First-principles data

compound  space group  case  method  remark  result  observed
BaSeP2O8  C2/m  -  LAK  -  calculated minimum direct energy gap 3.778 eV  -
KLaTi2O6  Amm2  on the lattice of KLaZr2O6  hybrid DFT (HSE06)  -  calculated band gap 3.8 eV  -
Bi2SO5  P1  -  DFT (PBEsol)  -  atomic volume 14 A^3/atom  -
VAu4  C2/m  -  PBEsol+SOC  -  N(E) within ~0.4 eV of E_F 0.778 states/eV per atom; largest atomic spin magnetic moment 2.007 Bohr magnetons; maximum absolute site-resolved orbital moment m_orb 0.076 Bohr magnetons  VAu4 (I4/m): ordered moment 1 μB (for V, pulsed-field magnetization)
FeCo5Zn2  I4/mmm  -  BEEF-vdW  -  total magnetic moment per atom 1.2 μB/atom  -
CdHgSSe  P3m1  -0.8% (0001) biaxial strain  DFT (r2SCAN)  without LO-TO splitting  maximum zone-center phonon frequency (no LO-TO splitting) 251 cm-1  -
IrTi4Al5  P4/mmm  -  DFT (r2SCAN)  -  N(E) within ~0.2 eV of E_F 0.746 states/eV per atom; G_H 83.28 GPa; isotropic Young's modulus in the Voigt–Reuss–Hill (VRH) scheme 207.0 GPa; single-crystal elastic constant C11 252.2 GPa; single-crystal elastic constant C12 63.98 GPa; single-crystal elastic constant C13 101.0 GPa  -
1T-PdSe2  P-3m1  [0001], [1-100] shear strain component = +3.6%  WC  -  N(E) within ~0.2 eV of E_F 0.412 states/eV per atom; mean carrier speed at the Fermi energy 5.137 10⁵ m/s  -
SrZrWO6  P312  -  hybrid DFT (HSE06)  -  atomic volume 15 A^3/atom  -
Ga2SeS  R3m  +1% (0001) biaxial strain  PET-OMat-S+D3(BJ) (machine-learned potential)  without LO-TO splitting  maximum zone-center phonon frequency (no LO-TO splitting) 321 cm-1  unstrained GaSe0.5S0.5 (alloy, layered hexagonal, P63/mmc): highest zone-centre phonon 340 cm⁻¹ (Raman spectroscopy)
MnPt2Al  Cmmm  -  DFT (PBEsol)  not the ground state  K_0 196 GPa  -
Mg2PbZnTe4  Pm  -  DD-r2SCANH  -  calculated minimum direct energy gap 2.351 eV; median optical excitation energy 4.973 eV  -